Simulation summary

When P substituting for Se in NpOSe in P4/nmm (1 in 8) is calculated with DFT-PBEsol, the total spin moment per cell is 23.05 μB and the largest local spin magnetic moment μ$_{spin}$ is 2.670 μB.
When In substituting for Cd in TlCdZrF7 in Cmcm (1 in 4) is calculated with DFT-PBEsol, the total spin moment per cell is 1 μB and the largest local spin magnetic moment μ$_{spin}$ is 0.296 μB.
We ran DFT-r2SCAN on monoclinic gallium(III) sulfide in Cc and found that its unit-cell edge length a is 11.26 Å, its lattice parameter b is 6.457 Å and its cell parameter along the c axis is 7.060 Å. In the lab, it shows a = 11.121, b = 6.409, c = 7.012 Å (powder, synchrotron X-ray diffraction, on the paper's own axes).
We ran DFT-HSE06 on Ba incorporated on the La sublattice (BaLa) in ScLaB$_2$O$_6$ in R$\bar{3}$ (1 out of 4) and found that its computed widest band gap in the vicinity of the Fermi level is 6.335 eV, its computed ε(lowest unoccupied) − ε(highest occupied) is 0.000 eV, its total spin moment per cell is 1 μB and its largest local spin magnetic moment μ$_{spin}$ is 0.090 μB.
When CuAgHgSiS4 in Pc is calculated with optPBE-vdW (remark: doubtful: it includes the strain energy of another functional's geometry), the ΔH$_{mix}$ relative to Cu$_2$HgSiS$_4$ (Pmn21) and Ag$_2$HgSiS$_4$ (Pmn21) is 2.677 meV/atom.
When the (110) facet of AlAg$_2$Y in Fm$\bar{3}$m (thickness t = 7.1 Å) is calculated with DFT-PBEsol, the surface energy per unit area is 1.22 J/m².
We ran PBEsol+DMFT on a (001) film of Ni$_2$PtCo$_3$ (thickness of about 10 Å, with substitution of the outermost Co by Fe) and found that its largest local d moment surviving at long times in the paramagnet is 2.788 μB and its maximum instantaneous local moment of a d shell is 2.925 μB.
We ran DFT-r2SCAN on Sn$_4$Rh in I4$_1$/acd (remark: doubtful) and found that its D(E) averaged from about 0.4 eV below to about 0.4 eV above E$_F$ is 0.352 states/eV per atom.
When a sheet of CuTeSeCl in P2$_1$/c (2 ML) is calculated with HSE06+D3, the E$_{vac}$ − E$_{VBM}$ is 6.07 eV.
When GaIn$_3$As$_3$Sb in P1 is calculated with DFT-HSE06, the computed ε(lowest unoccupied) − ε(highest occupied) is 0.000 eV.
When Al$_3$LaO$_6$ in C2/c is calculated with r²SCAN+D3(BJ), the computed widest band gap in the vicinity of the Fermi level is 4.703 eV and the computed ε(lowest unoccupied) − ε(highest occupied) is 4.703 eV.
When C incorporated on the N sublattice (CN) in ULi$_2$N$_2$ in P$\bar{3}$m1 (1 out of 18) is calculated with DFT-PBEsol, the unit-cell edge length a is 3.460 Å, the cell parameter along the c axis is 5.471 Å, the average distance from the dopant site to its 7 nearest neighbors is 2.274 Å and the relative change in mean atomic volume is 0.487 %.